DFT results

r2SCAN+rVV10, corrected for spin-orbit coupling gives CrSb2 (Pnnm) a formation energy of -0.1 eV/atom.
RPBE predicts that BaB6 (Pm-3m) has a formation energy of -0.4 eV/atom. In the lab, BaB6 (Pm-3m) shows a formation enthalpy of -0.493 eV/atom (298 K).
DFT-PBE gives CaI2 (P-3m1) a formation energy of -1.6 eV/atom. In experiments on it, the formation enthalpy is -127.8 kcal/mol (CdI2 type, 298 K).
vdW-DF2 predicts that spinel CdSc2S4 has a formation energy of -1.7 eV/atom.
HSEsol gives rutile CrO2 (P42/mnm) a formation energy of -2.0 eV/atom. As measured, CrO2 (P42/mnm) has a formation enthalpy of -585 kJ/mol, or -2.02 eV/atom.
r2SCAN+D4 predicts that Y2Mo4O15 (P2_1/c) has a formation energy of -2.6 eV/atom.
DFT-PBEsol predicts that WOCl4 (I4) has a formation energy of -1.3 eV/atom. Experiment gives it a formation enthalpy of -161.7 kcal/mol, or -1.169 eV/atom.
SCAN gives PbVO3Cl (Pnma) a formation energy of -2.1 eV/atom.
optB88-vdW gives NdTe2 (P4/nmm) a formation energy of -1.3 eV/atom.
vdW-DF-cx predicts that BaCuSF (P4/nmm) has a formation energy of -2.2 eV/atom.
PET-OMat (a learned potential that was trained on PBE), at its own relaxed structure and not DFT's predicts that Re2O7 (P2_12_12_1) has a formation energy of -1.5 eV/atom. In experiments on it, the formation enthalpy is -1240.1 kJ/mol (298 K).
DFT-PBEsol predicts that AuSe (C2/m) has a formation energy of -0.1 eV/atom. When AuSe (C2/m) is measured, the formation enthalpy is -8.361 kJ/mol (powder, 298.15 K, EMF of solid-state galvanic cells).
DFT-PBE gives Cs2Cd3Te4 (Ibam) a formation energy of -0.7 eV/atom.
MACE-MPA-0 (a learned potential that was trained on PBE), at its own relaxed structure and not DFT's predicts that tetragonal Mo5Si3 (I4/mcm) has a formation energy of -0.4 eV/atom. When it is measured, the formation enthalpy is -285 kJ/mol (298 K).
DFT-PBE predicts that layered LiCoO2 (R-3m) has a formation energy of -1.5 eV/atom. In the lab, it shows a formation enthalpy of -678.1 kJ/mol, or -1.757 eV/atom (powder, 298 K, high-temperature oxide melt drop solution calorimetry).
HSE06+D3 gives Cs2Hg6S7 (P4_2nm) a formation energy of -0.6 eV/atom.
vdW-DF3-opt2 gives wurtzite CdSe a formation energy of -0.6 eV/atom. When it is measured, the formation enthalpy is -34.6 kcal/mol (wurtzite, 298 K).
DFT (LDA) predicts that corundum-type Mg4Ta2O9 has a formation energy of -3.2 eV/atom.
LAK gives Rb5Li6B11O22 (C2) a formation energy of -2.5 eV/atom.
vdW-DF2 predicts that CsYCdSe3 (Cmcm) has a formation energy of -1.4 eV/atom.
r2SCAN+D3 gives GaBr3 (P2_1/c) a formation energy of -0.9 eV/atom. In experiments on GaBr3 (phase not stated), the formation enthalpy is -92.4 kcal/mol (298 K).
DFT (LDA) predicts that Pb2(VO)3(SeO3)5 (Pnma) has a formation energy of -1.6 eV/atom.
vdW-DF-cx gives TiP-type MoC a formation energy of 0.0 eV/atom. As measured, MoC (phase not stated) has a formation enthalpy of -2 kcal/mol (298 K).
DFT (LDA) predicts that InVO4 (Cmcm) has a formation energy of -2.3 eV/atom.